At the r²SCAN+U level, AlRuVO5 [P2_1/c, #14] shows a largest atomic magnetic moment of 1.44 μ_B, a saturation magnetization of 0.00 T and a magnitude of the spin polarisation P at the Fermi energy of 0.00 %. According to r²SCAN+U, Ba2BiCoO5 [Ama2] has a largest atomic magnetic moment of 2.72 μ_B, a saturation magnetization of 0.00 T and an energy change from FM to the most stable non-FM ordering of -9 meV per magnetic atom. According to r²SCAN+U, MnGeO2(BO3) [P2_1/c, #14] has a largest atomic magnetic moment of 3.31 μ_B, a saturation magnetization of 0.00 T and an energy change from FM to the most stable non-FM ordering of -20 meV per magnetic atom. According to r²SCAN+U, Mn2GeWO6 [R3, #146] has a largest atomic magnetic moment of 4.14 μ_B, a saturation magnetization of 0.00 T and an energy change from FM to the most stable non-FM ordering of -76 meV per magnetic atom. At the r²SCAN+U level, SrCuMn2O5 [Pnma, #62] shows a largest atomic magnetic moment of 3.30 μ_B, a saturation magnetization of 0.78 T and an energy change from FM to the most stable non-FM ordering of -52 meV per magnetic atom. According to DFT-r2SCAN, Ti4Co6Rh2In3Ge [R-3m, #166] (remark: the magnetic order is undecided) has a largest atomic magnetic moment of 1.40 μ_B, a saturation magnetization of 0.00 T, a magnitude of the spin polarisation P at the Fermi energy of 0.00 % and an energy change from FM to the most stable non-FM ordering of -2 meV per magnetic atom. According to DFT-r2SCAN, V2NiH6 [P21/m] has a largest atomic magnetic moment of 1.38 μ_B, a saturation magnetization of 0.00 T and a magnitude of the spin polarisation P at the Fermi energy of 0.00 %. According to r²SCAN+U, nickel dioxide (NiO2) [Pnnm, #58] has a largest atomic magnetic moment of 1.66 μ_B, a saturation magnetization of 0.00 T and an energy change from FM to the most stable non-FM ordering of -21.9 meV per magnetic atom. According to DFT-r2SCAN, YCr [P6/mmm, #191] has a largest atomic magnetic moment of 2.84 μ_B, a saturation magnetization of 0.00 T, a magnitude of the spin polarisation P at the Fermi energy of 0.00 % and an energy change from FM to the most stable non-FM ordering of -351 meV per magnetic atom. At the r²SCAN+rVV10 level, NiAs-type manganese(II) telluride shows a largest atomic magnetic moment of 4.36 μ_B, a saturation magnetization of 0.00 T and an energy change from FM to the most stable non-FM ordering of -161 meV per magnetic atom. In the lab, it shows an ordered moment of 5 μB (NiAs type, for Mn). According to r²SCAN+U, Ca2MnWO6 [P21/c] has a largest atomic magnetic moment of 4.20 μ_B, a saturation magnetization of 0.00 T and an energy change from FM to the most stable non-FM ordering of -7 meV per magnetic atom. Experimentally, Ca2MnWO6 (P21/c) has an ordered moment of 4.91 μB (for Mn, 1.9 K, neutron powder diffraction). According to DFT-r2SCAN, YMnNi2Ge2 [P-3m1, #164] has a largest atomic magnetic moment of 3.68 μ_B, a saturation magnetization of 0.00 T, a magnitude of the spin polarisation P at the Fermi energy of 0.00 % and an energy change from FM to the most stable non-FM ordering of -7 meV per magnetic atom.